DFT results

[HSE06+D3] molybdenum(IV) selenide (P63/mmc, no. 194): electronic permittivity = 13.30, lowest optical vibration at Γ = 36 cm⁻¹, highest vibration at Γ, with the longitudinal shift = 379 cm⁻¹ [lab value: electronic permittivity = 17.1 (2H, in the basal plane, infrared reflectivity)]
[r²SCAN, harmonic] LiSc3Au4 (Im-3m, no. 229): lowest optical phonon at Γ (negative if imaginary) by r2SCAN = -24 cm⁻¹, highest phonon at Γ without the LO shift by r2SCAN = 273 cm⁻¹, lowest phonon among the waves that double the cell (negative if imaginary) by r2SCAN = -21 cm⁻¹, most imaginary phonon (negative, or 0 if there is none) by r2SCAN = -24 cm⁻¹, top of the phonon spectrum by r2SCAN = 292 cm⁻¹
[HSE06] germanium(IV) sulfide (I-42d, no. 122): volume = 25 Å³/atom [lab value: volume = 22.88 Å³/atom (diffraction)]
[r2SCAN] Pd3Au2Cd (Cmmm, no. 65): resistivity at 300 K of a square wire 8 nm wide in r2SCAN = 20.6 μΩ cm
[r2SCAN] K4ZnSeS2 (P-1), (01-1) surface: surface energy = 0.2 J/m2
[HSE06] ThHfO4 (P21/c): volume = 14 Å³/atom
[r²SCAN+rVV10] SrCu2Sn2Te4 (Cm, no. 8): lowest optical vibration = 26 cm⁻¹, highest vibration at Γ, with the longitudinal shift = 181 cm⁻¹
[r2SCAN] LiMgMn2GeAs (Pmm2, no. 25): shear modulus = 41 GPa, Young's modulus = 99 GPa
[r²SCAN+D4] hexagonal close-packed zirconium (10-11) surface: surface energy = 1.8 J/m2 [lab value: Zr (α (hcp), P63/mmc): mean surface energy = 1.9 J/m²]
[r²SCAN+rVV10] Bi2Sb2Te3 (R-3m, no. 166): volume = 33 Å³/atom
[r²SCAN+rVV10] Au2Hg (Immm), (150) surface (remark: perhaps lowered by a distortion): surface energy = 0.9 J/m2
[r2SCAN] L12 TiPt3 (Pm-3m): spin polarisation of the current, negative for the minority spin = 0.00 %, lowest plasma frequency of any direction = 2.52 eV, highest plasma frequency of any direction = 2.52 eV, resistivity times mean free path = 36.6 10⁻¹⁶ Ω m², resistivity times mean free path, along the best axis = 36.6 10⁻¹⁶ Ω m², resistivity times mean free path, along the worst axis = 36.6 10⁻¹⁶ Ω m²
[r²SCAN+D4] TiTaTe4 (P2/m, no. 10): density = 7.35 g/cm³, energy above competing phases = 15 meV/atom, states at Fermi level = 0.53 per eV per atom
[r2SCAN] Sr2TiWO6 (Fm-3m, no. 225): formation energy = -3.0 eV/atom
[r2SCAN] NiNbVO6 (C2/m, no. 12): calculated least direct gap = 1.82 eV, calculated band gap with spin-orbit coupling = 1.80 eV
[Boltzmann equation in r²SCAN] Cu2GaBS4 (I-4, no. 82): share of the lattice thermal conductivity that is tunnelling between modes at 300 K by the Boltzmann equation in r2SCAN = 1.73 %, ratio of the best direction's lattice thermal conductivity to the worst's at 300 K by the Boltzmann equation in r2SCAN = 1.06, lattice thermal conductivity in its worst direction at 300 K by the Boltzmann equation in r2SCAN = 6.73 W/(m K), mean width of the phonons, as a share of their frequency, in r2SCAN at 300 K = 1.9 %, mean lattice thermal conductivity in r2SCAN at 300 K = 6.87 W/(m K)
[r²SCAN+U] Ba4Sr4PbFe4Sn2O16Cl6 (P-4m2, no. 115): volume = 17 Å³/atom
[strained cells' stresses (r²SCAN+U)] CsCuO (Cmcm, no. 63), temperature: 900, bands: hse06, carriers: electrons, doping: 19: longitudinal modulus, as AMSET was given it = 33 GPa
[HSE06] V2O5 (C2/m): calculated band gap = 3.1 eV [lab value: V2O5 (orthorhombic, Pmmn): optical gap = 2.2 eV (single crystal, optical absorption edge)]
[r2SCAN] BO (P21/c): formation energy = -1.9 eV/atom
[DD-RSH-CAM with spin-orbit coupling] Cd2GeTe4 (I-4, no. 82): calculated excess of the least direct gap over the band gap by DD-RSH-CAM = 0.00 eV
[a thermal average over PBEsol's bands (fitted to HSE06's, with spin-orbit coupling)] As4S3 (P21/m), carriers: holes: holes' conductivity mass on HSE06's bands = 1.637 mₑ
[r2SCAN] RaZrO3 (Pm-3m, no. 221): formation energy = -3.5 eV/atom
[r2SCAN] Ru2MnGe (Fm-3m): bulk modulus = 237 GPa
[r2SCAN] KMgAlAs2 (P2/m), temperature: 300: lattice thermal conductivity along c at 300 K by the Boltzmann equation in r2SCAN = 2.02 W/(m K)
[r2SCAN] Na4F (R-3m, no. 166): resistivity at 300 K of a square wire 8 nm wide in r2SCAN, with any correction for spin-orbit coupling = 12.1 μΩ cm, Drude lifetime of the electrons at 300 K in r2SCAN, with any correction for spin-orbit coupling = 52.1 fs, phonon-limited resistivity at 77 K by Ziman's formula in r2SCAN, with any correction for spin-orbit coupling = 0.76 μΩ cm, plasma energy in r2SCAN, with any correction for spin-orbit coupling = 4.66 eV, rise of the phonon-limited resistivity with temperature at 300 K in r2SCAN, with any correction for spin-orbit coupling = 0.355 % per K, ratio of the highest to the lowest resistivity by direction = 449.03
[r2SCAN] Sr6ScAl(BO3)6 (R-3): shear modulus = 55 GPa, Young's modulus = 139 GPa
[r2SCAN] NaCa3Nb4O12 (Pm, no. 6): contrast of the reflectance between polarisations at 633 nm = 20 points, mean ε2 of the transitions between bands from 800 to 2500 nm = 1.3, mean absorption of a small sphere in water from 700 to 1350 nm = 42.8 μm² per μm³, mean absorption of a small sphere in water from 400 to 700 nm = 4.3 μm² per μm³
[HSE06+D3] ThOI2 (P63/mmc): volume = 27 Å³/atom
[PBEsol] Os4GeSi3 (P4/mmm): magnetic moment = 0.0 μB/atom
[r²SCAN with independent particles and HSE06's gap, where absorption reaches 1 per μm] Pb2HfTiO6 (P21/c, no. 14), gap: HSE06, wavelength: 532, thickness: 500 (remark: 0.61 eV above the gap): photon energy at which absorption reaches 1 per μm = 4.10 eV
[r2SCAN] tetragonal aluminium sulphide: volume = 19 Å³/atom